Formula	Symmetry	Functional	Bulk modulus [GPa]	measured
Ca3SnSe4	Cmmm	GGA-PBEsol	53	-
HfPbGe2O8	Cmmm	r2SCAN meta-GGA	216	-
Ti4AlAg3	I4/mmm	EAM (force field)	102	-
SrPtAuIn	R3m	GGA-PBEsol	61	-
antiperovskite Ti3AlC	-	r2SCAN meta-GGA	162	bulk modulus 140.4 GPa (powder)
In3Al2AsSb4	R3m	GGA-PBEsol	49	-
Cs2RbIrCl6	Fm-3m	MACE-MPA-0 (machine-learned potential)	16	-
Y2ZnSnN4	Pm	GGA-PBEsol	96	-
SnCoGe	F-43m	PET-OMAD-S (machine-learned potential)	115	-
CaNi4S4O4	C2/m	r2SCAN meta-GGA	102	-
ScAsO4	P21/c	PET-OMAD-S (machine-learned potential)	189	-
BaAl2As2	R-3m	MACE-MPA-0 (machine-learned potential)	53	-